First-principles data

According to r2SCAN, LaRhGe in Pnma has a formation energy of -0.96 eV per atom. According to r2SCAN, RbNaAg2H4 in I-4 has a formation energy of -0.06 eV per atom. According to vdW-DF3-opt2, PdS₆Cl₂ in Cmce has a formation energy of -0.21 eV per atom. At the r2SCAN level, BaCuSi in P6₃/mmc shows a formation energy of -0.31 eV per atom. At the LDA level, Zr₂SiP₃ in P-4m2 shows a formation energy of -1.04 eV per atom. At the r2SCAN level, Ba₂PdAu in Fm-3m shows a formation energy of -0.65 eV per atom. At the r2SCAN level, RbBr₂F in P4/nmm shows a formation energy of -1.45 eV per atom. As measured, BaSi (Cmcm) has a formation enthalpy of -100 kJ/mol (give or take 0.03, by Knudsen effusion). At the PBE level, BaSi in Pnma shows a formation energy of -0.44 eV per atom. At the r2SCAN level, Lu₂ScNi₂ in R-3 shows a formation energy of -0.37 eV per atom. According to r2SCAN, BiCuO₂ in R-3m has a formation energy of -0.88 eV per atom. According to r2SCAN, TlCu5Se3 in P21/m has a formation energy of -0.21 eV per atom. At the r²SCAN+D4 level, lanthanum oxyiodide in P4/nmm shows a formation energy of -3.11 eV per atom. At the r2SCAN level, Rb₂BeO₂ in P2₁/c shows a formation energy of -1.93 eV per atom. According to r²SCAN+rVV10, Zn₂Ga₂S₅ in P-4 has a formation energy of -0.88 eV per atom. According to r²SCAN+rVV10, Ce₂N₂Te in C2/m has a formation energy of -1.77 eV per atom. At the r2SCAN level, Rh3PbGe2 in P6/mmm shows a formation energy of -0.39 eV per atom. At the HSE06+D3 level, ZnIn2TeS3 in P2/m shows a formation energy of -0.67 eV per atom. According to r2SCAN, lanthanum tungsten nitride in Ima2 has a formation energy of -1.22 eV per atom. Measurements on CaZrO3 (Pnma) find a formation enthalpy of -1765.2 kJ/mol, or -3.6591 eV/atom (298 K). According to r2SCAN, orthorhombic CaZrO3 in Pnma has a formation energy of -3.60 eV per atom. At the PBE level, TiCoGa₄Ge in P4/mmm shows a formation energy of -0.24 eV per atom. At the r2SCAN level, Lu2S3 in Pnma shows a formation energy of -2.27 eV per atom. At the r2SCAN level, GaAcO₃ in R-3c shows a formation energy of -2.96 eV per atom. According to r2SCAN, AcRhAlSi₂ in I4mm has a formation energy of -0.75 eV per atom. According to PBE, KNi2As2 in I4/mmm has a formation energy of -0.39 eV per atom. According to r2SCAN, RbLaMo₂O₈ in I-4 has a formation energy of -2.62 eV per atom. At the HSE06+D3 level, W2Se2IBr in P-4m2 shows a formation energy of -0.42 eV per atom. According to r2SCAN, RbLaO2 in P63/mmc has a formation energy of -2.84 eV per atom. At the PBEsol level, zinc in P-3m1 shows a formation energy of 0.01 eV per atom. According to r2SCAN, LaIr₂P in P6₂22 has a formation energy of -1.09 eV per atom. At the r2SCAN level, Zr₅CuSb₃ in P6₃/mcm shows a formation energy of -0.78 eV per atom. According to r2SCAN, RbNaTiO₃ in Cmcm has a formation energy of -2.67 eV per atom. According to r²SCAN+rVV10, NaLi₂Sb in Fm-3m has a formation energy of -0.69 eV per atom.